manganese palladium antimonide (MnPd$_2$Sb) in P4/mmm, #123, spins ferromagnetic; PBE; density of states within about 0.4 eV of the Fermi level: 0.651 states/eV per atom; spin polarisation near the Fermi level: -10.77 %; largest spin moment on one atom: 3.984 μB; vs experiment: MnPd2Sb (Fm-3m): ordered moment = 4.4 μB (for Mn, magnetic and neutron diffraction study)
RuCoNi2Si8 in Cmmm; PBE; density of states within about 0.4 eV of the Fermi level: 0.284 states/eV per atom
tungsten molybdenum vanadium sulfide (W$_2$MoVS$_8$) in Pmm2, #25, -1% uniaxial strain along [001]; PBE+D3(BJ); density of states within about 0.4 eV of the Fermi level: 0.245 states/eV per atom; energy relative to the unstrained cell: 1.305 meV/atom; uniaxial stress, positive in tension: -2.225 GPa
ruthenium niobium nitride (RuNbN$_2$) in P2/m, #10; PBEsol; density of states within about 0.4 eV of the Fermi level: 0.409 states/eV per atom
Si$_3$C in P3m1, #156, +2.4% biaxial strain in the (0001) plane; r2SCAN; density of states within about 0.4 eV of the Fermi level: 0.124 states/eV per atom; energy relative to the unstrained cell: 12.94 meV/atom; mean in-plane stress, positive in tension: 5.601 GPa
zirconium tantalum carbide (ZrTa$_6$C$_7$) in R$\bar{3}$m, #166; r2SCAN; density of states within about 0.4 eV of the Fermi level: 0.280 states/eV per atom
tungsten rhenium oxide (W$_2$ReO$_9$) in Cmmm, #65, +1.5% uniaxial strain along [100]; LDA (remark: doubtful); density of states within about 0.4 eV of the Fermi level: 0.141 states/eV per atom
GaB$_5$N$_5$P in P3m1, #156; rev-vdW-DF2; density of states within about 0.4 eV of the Fermi level: 0.258 states/eV per atom
intermetallic MnFe$_2$CoNi$_8$ in Pmm2, #25, +0.8% biaxial strain in the (010) plane; PBEsol; density of states within about 0.4 eV of the Fermi level: 0.856 states/eV per atom; spin polarisation near the Fermi level: -38.90 %; largest spin moment on one atom: 3.177 μB
In$_2$TeP in P4mm, #99, at 1 GPa; PBE; density of states within about 0.4 eV of the Fermi level: 0.192 states/eV per atom
intermetallic Ag$_5$CuSn$_2$ in P2$_1$/m, #11, +1.2% uniaxial strain along [001]; PBE; density of states within about 0.4 eV of the Fermi level: 0.255 states/eV per atom
TiMn$_2$ Laves phase; rVV10; density of states within about 0.4 eV of the Fermi level: 1.302 states/eV per atom
intermetallic MnGa$_4$ in Im$\bar{3}$m, #229; MS2 (remark: doubtful); density of states within about 0.4 eV of the Fermi level: 0.241 states/eV per atom
BaFe2Te3 in Cmcm; LDA; density of states within about 0.4 eV of the Fermi level: 0.910 states/eV per atom; spin polarisation near the Fermi level: -12.12 %; largest spin moment on one atom: 2.151 μB
lanthanum titanium aluminum oxide (La$_3$TiAl$_2$O$_9$) in P4/mmm, #123; PBEsol; density of states within about 0.4 eV of the Fermi level: 0.192 states/eV per atom; spin polarisation near the Fermi level: 24.01 %
niobium tungsten molybdenum sulfide (NbW$_2$MoS$_8$) in Pmm2, #25; r2SCAN+rVV10; density of states within about 0.4 eV of the Fermi level: 0.215 states/eV per atom